First-principles data

LDA run on InS (R3m, no. 160) finished: volume = 25.0 Å³/atom; vs measured: InS (Pnnm): volume = 23.29 Å³/atom (diffraction)
LDA run on BiSbSe2Te (R3m, no. 160) finished: formation energy = -0.25 eV/atom
LDA run on W3MoSe8 (P-6m2), +3% uniaxial strain along [11-20], other dimensions held finished: calculated band gap = 0.84 eV
r²SCAN run on CoFe3B2 (Fmm2, no. 42), +1.6% (010) biaxial strain finished: density of states within about 0.2 eV of the Fermi level = 0.577 states/eV per atom, spin polarisation near the Fermi level = -46.81 %, largest spin moment on one atom = 2.334 μB
PBEsol run on As2Se3, sheet, +2.4% biaxial strain in its plane finished: lowest optical phonon at the zone centre (negative if imaginary) = 24.81 cm⁻¹
PW91 run on fcc Cu, uniaxially strained by +1% along [111] finished: density of states at the Fermi level = 0.295 states/eV per atom, mean Fermi velocity = 11.24 10⁵ m/s, energy relative to the unstrained cell = 0.507 meV/atom, uniaxial stress, positive in tension = 1.022 GPa
PBE run on EuSe (Fm-3m), on the lattice of EuS finished: net magnetic moment = 3.49 μB/atom; vs measured: unstrained EuSe (rock salt, Fm-3m): saturation moment per atom = 3.5 μB (0 K, saturation magnetisation)
SevenNet-l3i5 (machine-learned potential) run on FeCa2SbO6 (P21/m, no. 11), pressure: 1.5 GPa (remark: not the ground state) finished: volume = 12.0 Å³/atom
LDA run on Sr2NbTiO6 (P4/mmm) finished: formation energy = -3.42 eV/atom
PBEsol+D3(BJ) run on In6AsSb5 (P3m1), +1% biaxial strain in the (0001) plane finished: calculated band gap = 0.00 eV
WC run on cubic KBH4 (F-43m, no. 216), uniaxially strained by -1% along [110] finished: calculated band gap = 5.98 eV
HSE06@PBE run on InOF (Fddd, no. 70) finished: calculated smallest direct gap = 2.779 eV
r²SCAN run on Tl2InScF6 (Fm-3m) (remark: doubtful: it includes the strain energy of another functional's geometry) finished: formation energy = -2.81 eV/atom
LDA run on In5Sb4Bi (R3m, no. 160) finished: calculated band gap = 0.00 eV
LDA run on ordered NiSi0.25Ge0.75 (Pm, no. 6), [001], [100] shear strain component = +2.4% finished: mean distance to the nearest neighbour = 2.289 Å, shortest distance from Ge to its first shell of neighbours = 2.278 Å, longest distance from Ge to its first shell of neighbours = 2.801 Å
r²SCAN run on TaTiO4 (Cmmm, no. 65), uniaxially strained by -3% along [010] finished: density of states within about 0.2 eV of the Fermi level = 0.483 states/eV per atom, spin polarisation near the Fermi level = 77.42 %, largest spin moment on one atom = 0.591 μB